Simulation summary

[r²SCAN] delafossite ScCuO2 in R-3m, at 1.5 GPa: effective mass of electrons = 0.69 m_0
[PBEsol] TiVO₄ in I4̄m2, at a pressure of 4 GPa: mean atomic volume = 10.7 A^3/atom
[PBE] InGaAsSb in Pmm2: VRH shear modulus G = 26.09 GPa, aggregate Young's modulus Y (VRH) = 65.79 GPa
[PBEsol] FeSe, 2D form (remark: doubtful): a-axis lattice constant = 3.624 Å, mean nearest-neighbour (NN) spacing = 2.285 Å, vertical distance between the top and bottom atoms = 2.785 Å, distance from iron to the closest atom in its first coordination shell = 2.285 Å, largest Fe–ligand distance in the first coordination shell = 2.563 Å
[PBE+D3(BJ)] 1T-TiTe₂, (0001)-plane biaxial strain: +2%: N(E) within ~0.2 eV of EF = 0.472 states/eV per atom, average vF = 4.175 10⁵ m/s, strain energy per atom = 6.145 meV atom⁻¹, mean in-plane stress σ∥ (positive = tensile) = 1.857 GPa
[LDA] Sc₃AlN₄ in P4̄3m: harmonic average of the effective mass of holes over crystal directions = 1.916 m_0
[PBE+D4] AuO2 in Cmcm, -0.8% uniaxial strain along [100]: N(E) within ~0.2 eV of EF = 0.772 states/eV per atom
[HSE06@PBE] PbCd4Se5 in Imm2: theoretical E_gap = 1.70 eV
[r²SCAN+rVV10] MgCdCu₂O₄ in P4mm: N(E) within ~0.2 eV of EF = 0.229 states/eV per atom
[PET-OMat-S (machine-learned potential)] WMoS4, sheet, +6% uniaxial strain in its plane, at right angles to a shortest lattice vector: strain energy per atom = 36.06 meV atom⁻¹, uniaxial membrane stress (negative in compression) = 6.399 N/m
[PBEsol] HfTiCN in P4/mmm, keeping the HfZrCN lattice: mean nearest-neighbour (NN) spacing = 2.289 Å, average nearest-neighbor distance at the 6-coordinate Ti site = 2.291 Å
[PBE] CaFCl in P6₃/mmc: harmonic average of the effective mass of holes over crystal directions = 1.397 m_0
[optB86b-vdW] SnZnTe₂ in Cm: N(E) within ~0.2 eV of EF = 0.237 states/eV per atom, average vF = 7.736 10⁵ m/s
[GFN1-xTB (tight binding)] TiO in P6̄m2: mean atomic volume = 10.3 A^3/atom; vs measured: TiO (Fm-3m): volume = 9.89 Å³/atom (diffraction)
[r²SCAN] SrCa₃V₂O₉ in P3̄m1: highest spin moment of any atom = 0.000 μ_B
[WC] O3-NaCoO2 in R-3m: theoretical E_gap = 0.90 eV
[LDA] lepidocrocite (HFeO2) in Cmcm (remark: not the ground state): N(E) within ~0.2 eV of EF = 0.660 states/eV per atom, DOS spin polarization near EF = -29.31 %, highest spin moment of any atom = 3.941 μ_B; vs measured: HFeO2 (α (goethite), Pnma): ordered moment = 4 μB (for Fe)
[r²SCAN+rVV10] SnHfO3 in R-3, +1.5% biaxial strain in the (0001) plane: out-of-plane strain ε⊥ for the (0001) orientation = -1.607 %
[PBE] Cd₄AgGaO₆ in P2/m: mean atomic volume = 12.9 A^3/atom
[PBE] InGa3Tl2P6 in P-4m2: harmonic average of the effective mass of holes over crystal directions = 0.083 m_0
[GFN1-xTB (tight binding)] hexagonal graphite (C), (0001)-plane biaxial strain: +1%: strain energy per atom = 7.785 meV atom⁻¹, mean in-plane stress σ∥ (positive = tensile) = 14.33 GPa
[PBE] Ni₂Si₅ in P4/mmm: formation energy per atom = -0.10 eV per atom
[PBE] Cd3S2Se in P31m: effective mass of electrons = 0.11 m_0
[GFN1-xTB (tight binding)] InP, (001)-plane biaxial strain: -3% (remark: without LO-TO splitting): top zone-centre optical mode = 350 cm⁻¹; vs measured: InP (F-43m): highest zone-centre phonon = 304 cm⁻¹ (at room temperature, by Raman scattering, on a single crystal)